Simulation summary

r²SCAN gives trigonal BaCoSiO6 (P312) (remark: not the ground state) a largest on-site spin moment of 1.640 Bohr magnetons. Experiment gives LaAg3Al2 (P6/mmm) a volume of 20.21 Å³/atom (diffraction). GGA-PBEsol predicts that orthorhombic LaAg3Al2 (Cmmm) has an atomic volume of 19.6 Å3/atom. HSE06+D3(BJ) gives Sc2SiGeSe6 (R3) an atomic volume of 23.2 Å3/atom. LDA gives tetragonal BaSrPt (I4mm) a ΔHf of -0.56 eV/atom. GGA-PBEsol gives tetragonal CdZnSnSe4 (I-4) (biaxial ε∥ = +2%, (001) plane) (remark: doubtful) an εs of 12.2. evGW0@r2SCAN predicts that orthorhombic V2MoO8 (Cmm2) (uniaxially strained by -1.5% along [010]) has a computed band-gap energy of 2.64 eV. MACE-MPA-0 (machine-learned potential) gives monoclinic BaSr2Ca2Te5 (C2/m) a ΔHf of -1.72 eV/atom. r²SCAN gives HfAg (Pmma) a mass per unit volume of 12.36 g/cc, a nearest-neighbor distance averaged over all atoms of 2.927 Å, a unit cell dimension a of 4.954 Å, a unit-cell parameter c of 5.187 Å and a mean Ag-site bond distance (CN = 12) of 3.006 Å. GGA-PBEsol gives rhombohedral Ag3VSSe3 (R3m) (remark: doubtful) an εs of 7.5. As measured, SiTe2 (phase not stated) has a density of 4.39 g/cm³. r2SCAN+D3(BJ) gives orthorhombic SiTe2 (Ibam) a unit cell dimension a of 6.772 Å, a b lattice parameter of 9.558 Å, a unit-cell parameter c of 6.435 Å, a mass per unit volume of 4.518 g/cc, a nearest-neighbor distance averaged over all atoms of 2.522 Å and a shortest Si–X distance (X in the first shell) of 2.522 Å. HSE predicts that Ba2NiZn (R3m) has a D(E) averaged from about 0.2 eV below to about 0.2 eV above EF of 0.632 states/eV per atom and an average band velocity magnitude at EF of 3.615 10⁵ m/s. r2SCAN+rVV10 predicts that monoclinic CrAsS4 (C2/m) has a computed band-gap energy of 0.00 eV. HISS+SOC predicts that rhombohedral HgCdSe2 (R3m) has an atomic volume of 28.5 Å3/atom. EAM (force field) predicts that Mo5W (P4/mmm) has an atomic volume of 15.7 Å3/atom. In the lab, Ti3Al (P63/mmc) shows a density of 4.2 g/cm³. r²SCAN predicts that orthorhombic Ti3Al (Fmmm) has a unit cell dimension a of 5.598 Å, a b lattice parameter of 5.599 Å, a unit-cell parameter c of 8.492 Å, a mass per unit volume of 4.257 g/cc, a nearest-neighbor distance averaged over all atoms of 2.799 Å and a mean separation ⟨d⟩ between titanium and its 12 closest neighbors of 2.868 Å. r²SCAN gives hexagonal Ti6InSi (P-6m2) a computed band-gap energy of 0.00 eV. GGA-PBEsol gives BaYZn (P4/mmm) a ΔHf of -0.06 eV/atom. r²SCAN gives triclinic Cd6S2Te3Se (P1) a ΔHf of -0.67 eV/atom. GGA-PBEsol predicts that cubic HfAuIn (F-43m) ((001) in-plane biaxial strain of +2%, no out-of-plane cell relaxation) has a computed minimum direct band gap of 0.684 eV. In experiments on MgSe (zincblende, F-43m), the band gap is 4.0 eV. HSE gives NiAs-type MgSe (P6_3/mmc) a computed band-gap energy of 3.36 eV. rVV10 gives monoclinic Nb3TeSe8 (C2/m) an atomic volume of 24.3 Å3/atom. GGA-PBEsol predicts that orthorhombic Hf2CoN (Cmcm) has a D(E) averaged from about 0.2 eV below to about 0.2 eV above EF of 0.703 states/eV per atom. HSE predicts that tetragonal PtNi3Ge2 (P4mm) has a D(E) averaged from about 0.4 eV below to about 0.4 eV above EF of 0.164 states/eV per atom. GGA-PBEsol gives orthorhombic GaAlSb2 (Pmm2) a polycrystalline longitudinal elastic wave velocity vl of 4.367 km s⁻¹, a polycrystalline shear wave velocity of 2.482 km s⁻¹ and an elastic-constant Debye temperature TD of 267.5 K. GGA-PBEsol gives LaAgIn2 (R3m) an atomic volume of 24.2 Å3/atom. GGA-PBEsol predicts that trigonal Cd2Zn2S3Se (P3m1) has an atomic volume of 22.6 Å3/atom. MACE-MPA-0 (machine-learned potential) predicts that 2H-YCuO2 (P6_3/mmc) (biaxial ε∥ = +0.5%, (0001) plane) has a total energy per atom referenced to zero strain of 0.455 meV per atom and an average in-plane stress (tensile positive) of 0.920 GPa. DD-RSH-CAM gives trigonal Mg3Cd3Se5Te (P3m1) (uniaxially strained by -1.6% along [0001]) a computed band-gap energy of 1.97 eV. PET-OMat-S (machine-learned potential) gives rhombohedral SrIn3 (R-3m) (remark: doubtful: it relaxed to a cell whose proportions differ from the given one's by over 8%) a Hill shear modulus of 8.42 GPa, a Young's modulus (Voigt–Reuss–Hill average) of 22.94 GPa, a c11 of 51.03 GPa, a c12 of 19.84 GPa, a c13 of 25.03 GPa and a c33 of 25.80 GPa. GGA-PBEsol predicts that orthorhombic TaNb4N5 (Amm2) (lattice fixed to that of TaW4N5) has a D(E) averaged from about 0.2 eV below to about 0.2 eV above EF of 0.098 states/eV per atom. r2SCAN+SOC predicts that Nb5Ir (Cmmm) (on the lattice of V5Ir) has a computed band-gap energy of 0.00 eV. HSE12s predicts that tetragonal AlNbO4 (I4_1md) (+2.25% shear deformation between [001] and [100]) has a softest optical mode frequency at q = 0 (negative if unstable) of 96.58 cm^-1.